Hg4Zn2Se5Te [P3m1, trigonal] by DFT (r2SCAN) => a-axis lattice constant 4.283 angstrom, c-axis lattice parameter 21.35 angstrom, volumetric mass density 7.124 g/cm^3, average nearest-neighbour interatomic distance 2.607 angstrom
CuScSeTe [R3m, rhombohedral], -1.5% axial strain in the [11-20] direction by DFT (r2SCAN) => a-axis lattice constant 4.351 angstrom, c-axis lattice parameter 19.97 angstrom, volumetric mass density 4.849 g/cm^3, average nearest-neighbour interatomic distance 2.574 angstrom, shortest center-to-vertex distance in the Se coordination polyhedron 2.550 angstrom, maximum distance from Se to its first-shell neighbors 2.641 angstrom
NbMoS4 [R3m] by r²SCAN+D3(BJ) => a-axis lattice constant 3.251 angstrom, c-axis lattice parameter 36.18 angstrom, volumetric mass density 4.769 g/cm^3, average nearest-neighbour interatomic distance 2.435 angstrom, shortest center-to-vertex distance in the S coordination polyhedron 2.417 angstrom, maximum distance from S to its first-shell neighbors 2.453 angstrom
MoAs2 [C2/m, monoclinic] by DFT (r2SCAN) => a-axis lattice constant 9.072 angstrom, unit-cell edge length b 3.327 angstrom, c-axis lattice parameter 7.744 angstrom, volumetric mass density 8.014 g/cm^3, average nearest-neighbour interatomic distance 2.545 angstrom, β (conventional cell) 119.4 ° [lab value: a = 9.064, c = 7.718 Å (monoclinic, single crystal, X-ray diffraction, on the paper's own axes)]